At the SevenNet-0 (machine-learned potential) level, ScNi2Ge2 (I4/mmm) shows a bulk elastic modulus of 128 GPa.
Experimentally, FeGe (cubic B20, P213) has a saturation moment per atom of 0.5 μB. According to vdW-DF-cx, kagome iron germanide has a net magnetization of 0.7 μB/atom.